1. monoclinic C<sub>4</sub>H<sub>6</sub>CoO<sub>6</sub> (space group P2<sub>1</sub>/c): r2SCAN+U+rVV10 gap slope with pressure -18.4 meV/GPa, computed gap slope with log volume 0.19 eV, computed least direct gap slope with log volume 0.16 eV, log moment slope with log volume 0.02, hydrostatic bulk modulus 10.5 GPa
2. Ca3LaAs3 (space group P213): r2SCAN+rVV10 gap slope with pressure -29.6 meV/GPa, computed gap slope with log volume 1.57 eV, computed least direct gap slope with log volume 1.57 eV, hydrostatic bulk modulus 53.0 GPa
3. hexagonal Ba<sub>2</sub>Zn<sub>2</sub>Sb<sub>2</sub>O (space group P6<sub>3</sub>/mmc): r2SCAN+rVV10 gap slope with pressure -21.9 meV/GPa, computed gap slope with log volume 1.14 eV, computed least direct gap slope with log volume -2.08 eV, hydrostatic bulk modulus 52.1 GPa
4. monoclinic CdSe<sub>2</sub>O<sub>5</sub> (space group C2/c): r2SCAN gap slope with pressure 70.3 meV/GPa, computed gap slope with log volume -2.23 eV, computed least direct gap slope with log volume -0.95 eV, hydrostatic bulk modulus 31.7 GPa
5. Ag3AuTe2 (space group I4132): r2SCAN gap slope with pressure -40.0 meV/GPa, computed gap slope with log volume 1.84 eV, computed least direct gap slope with log volume 0.32 eV, hydrostatic bulk modulus 46.0 GPa; vs measured: bulk modulus 52 GPa (cubic petzite, powder, high-pressure XRD)
6. monoclinic Ca<sub>2</sub>AlGeAs (space group P2<sub>1</sub>/m): r2SCAN gap slope with pressure -18.8 meV/GPa, computed gap slope with log volume 0.96 eV, computed least direct gap slope with log volume 0.96 eV, hydrostatic bulk modulus 51.3 GPa
7. monoclinic PbFeGe<sub>3</sub>O<sub>7</sub>(OH)<sub>2</sub>·H<sub>2</sub>O (space group P2<sub>1</sub>/m): r2SCAN+U gap slope with pressure 12.6 meV/GPa, computed gap slope with log volume -1.29 eV, computed least direct gap slope with log volume -1.32 eV, log moment slope with log volume 0.01, hydrostatic bulk modulus 102 GPa
8. Na3In(PO4)2 (space group C2/m): r2SCAN gap slope with pressure 57.4 meV/GPa, computed gap slope with log volume -4.61 eV, computed least direct gap slope with log volume -4.61 eV, hydrostatic bulk modulus 80.3 GPa
9. Bi4Nb2O11 (space group P-1): r2SCAN gap slope with pressure -69.9 meV/GPa, computed gap slope with log volume 5.01 eV, computed least direct gap slope with log volume 5.04 eV, hydrostatic bulk modulus 71.7 GPa
10. monoclinic C<sub>6</sub>H<sub>6</sub>NBr (space group P2<sub>1</sub>/m): r2SCAN+rVV10 gap slope with pressure -86.0 meV/GPa, computed gap slope with log volume 0.90 eV, computed least direct gap slope with log volume 0.52 eV, hydrostatic bulk modulus 10.5 GPa
11. monoclinic ditellurium pentoxide (Te<sub>2</sub>O<sub>5</sub>) (space group P2<sub>1</sub>): r2SCAN gap slope with pressure 69.1 meV/GPa, computed gap slope with log volume -2.94 eV, hydrostatic bulk modulus 42.5 GPa
12. monoclinic RbNb<sub>2</sub>PSe<sub>10</sub> (space group Pc): r2SCAN+rVV10 gap slope with pressure -52.3 meV/GPa, computed gap slope with log volume 1.02 eV, computed least direct gap slope with log volume 0.88 eV, hydrostatic bulk modulus 19.4 GPa
13. triclinic FeGe<sub>4</sub>P<sub>4</sub> (space group P1): r2SCAN gap slope with pressure 17.1 meV/GPa, computed gap slope with log volume -1.77 eV, computed least direct gap slope with log volume -3.16 eV, hydrostatic bulk modulus 103 GPa
14. palmierite-type Ba<sub>3</sub>Nb<sub>2</sub>O<sub>8</sub> (space group R-3m): r2SCAN gap slope with pressure 36.2 meV/GPa, computed gap slope with log volume -2.53 eV, computed least direct gap slope with log volume -3.62 eV, hydrostatic bulk modulus 69.9 GPa
15. tetragonal Nb<sub>2</sub>Co<sub>2</sub>InBi (space group I-42d): r2SCAN gap slope with pressure 3.1 meV/GPa, computed gap slope with log volume -0.49 eV, computed least direct gap slope with log volume -0.48 eV, hydrostatic bulk modulus 156 GPa
16. monoclinic cobalt thiocyanate (Co(SCN)<sub>2</sub>) (space group C2/m): r2SCAN+rVV10 gap slope with pressure -0.5 meV/GPa, computed gap slope with log volume 0.01 eV, computed least direct gap slope with log volume 0.01 eV, log moment slope with log volume 0.12, hydrostatic bulk modulus 24.5 GPa
17. rhombohedral CsTlO<sub>2</sub> (space group R-3m): r2SCAN gap slope with pressure 50.7 meV/GPa, computed gap slope with log volume -4.05 eV, computed least direct gap slope with log volume -4.39 eV, hydrostatic bulk modulus 79.9 GPa
18. CaMg4V3O12 (space group Cc): r2SCAN+U gap slope with pressure -6.8 meV/GPa, computed gap slope with log volume 0.82 eV, computed least direct gap slope with log volume 0.90 eV, log moment slope with log volume 0.03, hydrostatic bulk modulus 122 GPa
19. orthorhombic neodymium(III) telluride (Nd<sub>2</sub>Te<sub>3</sub>) (space group Pnma): r2SCAN+rVV10 (remark: 4f levels left out) gap slope with pressure -54.3 meV/GPa, computed gap slope with log volume 2.96 eV, computed least direct gap slope with log volume 2.96 eV, hydrostatic bulk modulus 54.5 GPa
20. tetragonal copper tungsten sulfide (Cu<sub>2</sub>WS<sub>4</sub>) (space group P-42m): r2SCAN+rVV10 gap slope with pressure -85.5 meV/GPa, computed gap slope with log volume 1.97 eV, computed least direct gap slope with log volume 0.92 eV, hydrostatic bulk modulus 23.0 GPa
21. monoclinic Sn<sub>2</sub>OF<sub>2</sub> (space group C2/m): r2SCAN+rVV10 gap slope with pressure -179 meV/GPa, computed gap slope with log volume 4.33 eV, computed least direct gap slope with log volume 4.06 eV, hydrostatic bulk modulus 24.2 GPa
22. monoclinic Na<sub>6</sub>ZnSn<sub>2</sub> (space group C2/m): r2SCAN gap slope with pressure -54.9 meV/GPa, computed gap slope with log volume 0.96 eV, computed least direct gap slope with log volume -2.86 eV, hydrostatic bulk modulus 17.4 GPa
23. double perovskite Ca<sub>2</sub>InSbO<sub>6</sub>: r2SCAN gap slope with pressure 56.6 meV/GPa, computed gap slope with log volume -8.90 eV, computed least direct gap slope with log volume -8.79 eV, hydrostatic bulk modulus 157 GPa
24. orthorhombic LiAsF<sub>6</sub>·H<sub>2</sub>O (space group Imma): r2SCAN gap slope with pressure -30.1 meV/GPa, computed gap slope with log volume 0.72 eV, computed least direct gap slope with log volume 0.72 eV, hydrostatic bulk modulus 24.0 GPa